Simulation summary

Q: What does r2SCAN meta-GGA give for Co2La2Cl (space group P-6m2) (remark: the magnetic order is undecided)?
A: The highest magnetic moment on any atom is 1.69 Bohr magnetons, the saturation magnetisation μ_0M_s is 0.25 T, the abs(P(EF)) is 48 % and the E(lowest non-FM order) − E(FM) is 2 meV per magnetic atom.

Task: estimate the r2SCAN meta-GGA result for InCu2Pr (space group Fm-3m).
Answer: plasma frequency anisotropy ωp,mid/ωp,max along the principal axes 1, flat-surface solar absorptance 46 %, visible light transmittance of a film 10 nm thick 23 %, quasi-static Q_LSPR (−ε1/ε2) at 350 nm 0.00, spectral reflectance at 350 nm 49 % and reflectance contrast between polarisations at 350 nm 0 points

Task: estimate the r2SCAN with the gap of HSE06, with independent particles result for chalcopyrite AlAgTe2.
Answer: largest principal refractive index at 1550 nm 2.75

Task: estimate the r2SCAN+rVV10 result for C14 Ir2Mg.
Answer: net spin moment 0.00 μB per atom

Q: What does r2SCAN meta-GGA give for alpha-PtNa2O3 (space group C2/c)?
A: The computed bandgap is 1.90 eV.

Q: What does r2SCAN meta-GGA give for ScIn3S6 (space group I41/amd)?
A: The elastic shear modulus is 23 GPa and the E-modulus is 61 GPa.

Q: What does r2SCAN+rVV10 give for Ni4As3Se5 (space group R3)?
A: The elastic shear modulus is 56 GPa and the E-modulus is 141 GPa.

Task: estimate the r2SCAN+U, with HSE06's ε∞ result for spinel Cr2CoO4.
Answer: ω_max(Γ) with LO–TO splitting 712 cm⁻¹ and spectral width with ε′ < 0 between 770 and 1250 cm⁻¹ 0 cm⁻¹

Q: What does r2SCAN meta-GGA give for Ga2CaS4(120) (space group P2_1/c)?
A: The surface energy γ is 0.48 J/m^2.

Q: What does r2SCAN+rVV10 give for Pd2CsSb (space group Pmmn)?
A: The volumetric mass density is 6.73 g/cc, the ΔE vs. competing phases is 5 meV per atom, the energy of cohesion is 3.60 eV per atom and the N(EF) is 0.45 per eV per atom.

Task: estimate the HSE06 hybrid DFT result for InKTe2 (space group I4/mcm).
Answer: lattice thermal conductivity along the most conductive direction at 300 K from the Boltzmann transport equation with HSE06 2.28 W/mK

Q: What does r2SCAN meta-GGA give for Y6As5 (space group C2/m)?
A: The E_f is -1.63 eV per atom.

Task: estimate the HSE06 hybrid DFT result for RbIn3S5 (space group P2/m).
Answer: computed bandgap 2.11 eV

Task: estimate the Boltzmann equation in r2SCAN, with Ga's mass set to 114.8 result for Ga2Pd (space group Fm-3m) (temperature: 300, mass of: Ga, mass: 114.8).
Answer: mean relative phonon linewidth at 300 K (BTE, r2SCAN, one element's mass changed) 4.91 %, relative coherence contribution to the lattice thermal conductivity at 300 K (BTE, r2SCAN, one element's mass changed) 7.25 %, four-phonon scattering fraction for heat-carrying modes at 300 K from the Boltzmann transport equation with r2SCAN and an altered atomic mass for one element 22.3 % and phonon MFP at 50% κL accumulation at 300 K from the r2SCAN BTE with the atomic mass of one element modified 4.0 nm

Q: What does PBEsol, of the electrons alone, at long wavelengths give for Sr4As2O (space group I4/mmm)?
A: The index of refraction (n) is 2.840 and the Δn is 0.149.

Q: What does r2SCAN meta-GGA give for PbSr2O4(111) (space group Pbam)?
A: The surface energy γ is 0.81 J/m^2.

Q: What does Meep, on r2SCAN+rVV10 with the gap of HSE06 give for CdAg2GeTe4 (space group I-4)?
A: The flat-lens zone efficiency at λ = 633 nm is 11.1 %.

Q: What does DD-r2SCANH with spin-orbit coupling give for Sr3As4 (space group Fdd2)?
A: The DD-r2SCANH minimum direct gap minus fundamental gap is 0.26 eV.

Task: estimate the r2SCAN meta-GGA result for Li8GeO6 (space group P6_3cm).
Answer: V/N 9.2 Å3/atom
Experiment gives it a volume of 9.37 Å³/atom (diffraction).

Q: What does HSE06 hybrid DFT give for RaGe4O9 (space group P321)?
A: The V/N is 13.6 Å3/atom.

Q: What does r2SCAN+rVV10, for the best-conducting or the mean polarisation give for Pt3Hf2 (space group I4/mmm) (remark: above a zero of ε1 at 1.81 eV that is too damped to count)?
A: The lowest plasmon energy for the most conductive or the average polarisation is 12.81 eV.

Q: What does r2SCAN meta-GGA give for WNa4O5(01-2) (space group P-1)?
A: The surface energy γ is 0.71 J/m^2.

Task: estimate the HSE06 hybrid DFT result for Ca5P3F (space group P6_3/mcm).
Answer: computed bandgap 1.30 eV

Task: estimate the r2SCAN+U result for Al2Co3Si3O12 garnet.
Answer: elastic shear modulus 95 GPa and E-modulus 244 GPa

Q: What does r2SCAN+U give for ZnAg2O4 (space group I4_1/amd)?
A: The incompressibility is 84 GPa.

Q: What does Boltzmann equation in the hybrid HSE06, with In's mass set to 45 give for In2Si2O7 (space group C2/m) (temperature: 300, grain: 20, mass of: In, mass: 45.0)?
A: The average κL at 300 K (HSE06 BTE, one element's mass modified) is 10.82 W/mK, the maximum directional κ_lat at T = 300 K from the phonon BTE with HSE06 force constants and an artificial mass for one element is 12.55 W/mK, the HSE06 Boltzmann-transport lattice thermal conductivity κl along the poorest-conducting direction at 300 K after mass substitution on one element is 9.68 W/mK, the HSE06 BTE anisotropy factor of κ_lat (max/min over directions) at T = 300 K with the mass of one atomic species changed is 1.30, the average κL without isotope scattering at 300 K (HSE06 BTE, one element's mass modified) is 10.84 W/mK and the mean relative phonon linewidth at 300 K (BTE, HSE06, one element's mass changed) is 1.77 %.

Task: estimate the r2SCAN+rVV10 result for ZnZr3N(010) (space group Cmcm).
Answer: surface energy γ 1.98 J/m^2

Task: estimate the r2SCAN meta-GGA result for CuTiSi (space group Pnma).
Answer: E_f -0.57 eV per atom

Q: What does r2SCAN meta-GGA give for orthorhombic ScPrO3?
A: The r2SCAN-BTE κl ∥ a at 300 K is 5.12 W/mK, the BTE-calculated b-direction phonon thermal conductivity κph at 300 K in r2SCAN is 5.54 W/mK, the κL along c at 300 K (r2SCAN-BTE) is 5.97 W/mK, the thermal-conductivity-weighted median phonon mean free path at 300 K from r2SCAN BTE calculations is 78.7 nm, the directionally averaged lattice thermal conductivity κl at 300 K for a monoisotopic composition (Peierls–Boltzmann equation, r2SCAN) is 5.55 W/mK and the four-phonon scattering fraction for heat-carrying modes at 300 K from the Boltzmann transport equation with r2SCAN is 8.0 %.

Task: estimate the r2SCAN+rVV10 result for Sn6CsTe8 (space group C2/m).
Answer: elastic shear modulus 9 GPa and E-modulus 23 GPa

Task: estimate the r2SCAN meta-GGA result for Ho4GeSi3(100) (space group Pmm2).
Answer: surface energy γ 1.25 J/m^2

Q: What does r2SCAN meta-GGA give for Cu2ZnSiTe3S (space group Cm)?
A: The r2SCAN-BTE κl ∥ a at 300 K is 6.05 W/mK, the BTE-calculated b-direction phonon thermal conductivity κph at 300 K in r2SCAN is 6.40 W/mK, the κL along c at 300 K (r2SCAN-BTE) is 5.91 W/mK, the thermal-conductivity-weighted median phonon mean free path at 300 K from r2SCAN BTE calculations is 116.3 nm, the directionally averaged lattice thermal conductivity κl at 300 K for a monoisotopic composition (Peierls–Boltzmann equation, r2SCAN) is 6.14 W/mK and the four-phonon scattering fraction for heat-carrying modes at 300 K from the Boltzmann transport equation with r2SCAN is 11.6 %.